With r2SCAN+D3(BJ), we obtain for a sheet of alpha-HgI2 [P42/nmc] (3 layers) an electron affinity (EA) of 4.56 eV.
As measured, SnF4 (I4/mmm) has a volume of 13.01 Å³/atom (diffraction). Calculations on SnF$_{4}$ (tin(IV) fluoride) [I4/mmm, No. 139] with r2SCAN+D3(BJ) yield a mean atomic volume of 12.8 Å³/atom.
With PBE, we obtain for monoclinic Pb3ZrHfSnO9 [#8] a reciprocal of the direction-averaged inverse hole effective mass of 1.797 m₀.
With PBE+D3(BJ), we obtain for a silver-for-zinc substitution in ordered Mg$_{0.75}$Zn$_{0.25}$O [Cmmm, No. 65] (1 in every 4 substituted) a total magnetization of the cell of 1 μB and a highest spin moment of any atom of 0.409 μB.
Calculations on a bismuth-for-antimony substitution in CsMnSb [P4/nmm, No. 129] (1 in every 8 substituted) with PBEsol yield a lattice parameter a of 4.593 Å, a unit cell dimension c of 9.097 Å, a doped-site bond distance d$_{avg}$, averaged over the 4 nearest neighbours of 2.800 Å and a lattice volume change on a per-atom basis of 0.716 %.
Experimentally, undoped AlP (F-43m) has a band gap of 2.45 eV (300 K, indirect absorption edge). With LDA, we obtain for a lead-for-aluminum substitution in B3 aluminum phosphide (1 in every 16 substituted) a calculated largest energy gap near the Fermi level of 1.091 eV and a calculated electronic gap between occupied and empty levels of 0.000 eV.
Calculations on CdAlInTe$_{4}$ [I$\bar{4}$, No. 82] with PBEsol+D3(BJ) yield a reciprocal of the direction-averaged inverse hole effective mass of 0.207 m₀ and an alloy formation enthalpy from the I$\bar{4}$ parent compounds CdIn$_{2}$Te$_{4}$ and CdAl$_{2}$Te$_{4}$ of -5.041 meV atom⁻¹.
Experimentally, bulk ZnGeN2 (beta-NaFeO2-type orthorhombic, Pna21) has a band gap of 3.4 eV (powder, UV-vis diffuse reflectance). Calculations on orthorhombic zinc germanium nitride (010) [Pna2$_{1}$, No. 33] (13.0-Å-thick slab) with PBEsol yield a calculated VBM–CBM gap of 1.50 eV.
With r2SCAN+D4, we obtain for InAl$_{2}$Sb$_{3}$ (100) [I$\bar{4}$m2, No. 119] (11.1-Å-thick slab) an ionization potential (IP) of 4.93 eV.
With r2SCAN+D3(BJ), we obtain for a copper-for-gold substitution (9-fold site) in RbAu$_{4}$In$_{6}$ [P$\bar{6}$m2, No. 187] (12.5% Cu doping) a DOS within ~0.4 eV of E$_{F}$ of 0.317 states/eV per atom.
Calculations on the (110) surface of InN [F-43m] (10.7 Å film) with RPBE (remark: doubtful: it includes the strain energy of another functional's geometry) yield a γ$_{surf}$ of 1.11 J m⁻².
Calculations on a 2D sheet of GeBi$_{2}$Te$_{4}$ [R3m, No. 160] (layer count 2) with rev-vdW-DF2 (remark: doubtful) yield a work function φ of 5.44 eV.
With PBEsol, we obtain for a neutral vacant nitrogen site (next to 4 Ti and 2 Zr) in ZrTiN [Cmmm, No. 65] (24-atom cell, chemical potentials of the pure elements) a formation energy of 4.43 eV.
With PBE, we obtain for Pb$_{3}$CdTe$_{4}$ (100) [C2/m, No. 12] (14.6-Å-thick slab) (remark: doubtful: it includes the strain energy of another functional's geometry) a γ$_{surf}$ of 0.27 J m⁻².
With LDA, we obtain for a tin-for-indium substitution (site 3 of 3) in ordered In$_{1.5}$Ga$_{0.5}$O$_{3}$ [R3, No. 146] (1 in every 12 substituted) (remark: doubtful: it includes the strain energy of another functional's geometry) a substitutional energy of 0.40 eV.
With PW91, we obtain for ScHf$_{3}$ (0001) [P6$_{3}$/mmc, No. 194] (7.6-Å-thick slab) (remark: doubtful: it includes the strain energy of another functional's geometry) a γ$_{surf}$ of 1.70 J m⁻².